We ran PBEsol on Al4 Co1 Cu1 O8 (F-43m) and found that its largest spin moment on one atom is 2.526 μB.

We ran PBE on B7 V1 Y3 (Cmcm) and found that its largest spin moment on one atom is 0.000 μB.

When corundum V2O3 (R-3c) (+1.5% biaxial strain in the (0001) plane) is calculated with r2SCAN, the largest spin moment on one atom is 1.890 μB. In the lab, unstrained V2O3 (R-3c) shows an ordered moment of 1.2 μB (for V).

We ran PBE on Na2NiVO4 (C2/m) and found that its largest spin moment on one atom is 1.472 μB.

When CeCu2Ge2 (I4/mmm) is calculated with LDA (VWN), the largest spin moment on one atom is 0.458 μB. Experiment gives it an ordered moment of 0.74 μB (ThCr2Si2 type, for Ce).

When Mn4 Ni3 O12 Pb1 (R-3) is calculated with PBE+U, the largest spin moment on one atom is 3.900 μB.

When Fe3 Li3 O8 Pd1 (R-3m) (biaxial ε_∥ = +1.6%, (0001) plane) is calculated with revTPSS, the largest spin moment on one atom is 4.035 μB.

When BaMn2As2 (I4/mmm) (+1% biaxial strain in the (001) plane) is calculated with PBEsol, the largest spin moment on one atom is 3.247 μB, the energy relative to the unstrained cell is 1.148 meV/atom and the mean in-plane stress, positive in tension is 0.940 GPa. In experiments on unstrained BaMn2As2 (tetragonal ThCr2Si2-type, I4/mmm), the ordered moment is 3.88 μB (for Mn, 10 K, neutron powder diffraction).

We ran PBE on Mg1 Mn1 Se2 (Cm) (+1.5% biaxial strain in (001), no Poisson relaxation) and found that its largest spin moment on one atom is 4.362 μB, its energy relative to the unstrained cell is 3.687 meV/atom and its mean in-plane stress, positive in tension is 1.497 GPa.

When Cs3 F6 Fe1 (Fm-3m) is calculated with r2SCAN, the largest spin moment on one atom is 4.290 μB.

When Ba3 Co1 Cr1 O6 (R-3c) is calculated with PBE+U, the largest spin moment on one atom is 2.950 μB.

When Cd2 Mn1 S3 (I-4m2) is calculated with r2SCAN+rVV10, the largest spin moment on one atom is 4.050 μB.